Simulation summary

crystal, space group, system, method, remark, result, expt.
In3GaTe2Se2, P3m1, -, PET-OMAD-S+D3(BJ) (machine-learned potential), -, atomic volume 29 Å³ per atom, -
WZ aluminum arsenide, -, using the GaAs cell parameters, PET-MAD-S 1.6 (machine-learned potential), without LO-TO splitting, highest Γ-point phonon frequency 369 1/cm, "unstrained AlAs (zinc blende, F-43m): highest zone-centre phonon = 363 cm⁻¹ (Raman)"
ordered W0.625Mo0.375, P2, pressure: 8 GPa, PET-MAD-S 1.6 (machine-learned potential), -, atomic volume 15 Å³ per atom, -
NbW2Si6, C222, +1% uniaxial strain along [100], DFT (PBEsol), -, atomic volume 14 Å³ per atom, -
Ta2NbAsO10, Pm, at 10 GPa, DFT (PBE), -, atomic volume 13 Å³ per atom, -
lead germanide PbGe9, Imm2, -, DFT (PBE), -, minimum optical phonon frequency ω_min at the Γ point (imaginary modes negative) 38.60 1/cm, -
Fe2NF, R-3m, -, revPBE, doubtful: it includes the strain energy of another functional's geometry, formation enthalpy -0.3 eV atom⁻¹, -
SnZrGe2Se8, Pmm2, pressure: 4 GPa, PBE+D3(BJ), -, a-axis length 3.606 Å; unit-cell parameter b 5.216 Å; cell length c 13.96 Å; mass density 6.244 g/cm³; mean nearest-neighbour distance 2.577 Å; distance from selenium to the closest atom in its first coordination shell 2.477 Å, -
intermetallic MoCoNi2, Pmmm, -, SevenNet-0 (machine-learned potential), not the ground state, formation enthalpy 0.0 eV atom⁻¹, -
NbWReS6, -, sheet, HSE06@PBE, -, E_vac − E_CBM 4.1 eV, -
ordered AlAs0.5P0.5, P-4m2, uniaxial strain ε = -1.5% along [110], DFT (PBE), without LO-TO splitting, highest Γ-point phonon frequency 406 1/cm, -
Cu2AlGaO4, Imm2, "+1% biaxial strain in the (001) plane, other dimensions held", r2SCAN meta-GGA, -, strain energy per atom 3.024 meV per atom; mean in-plane stress (negative in compression) 4.917 GPa, -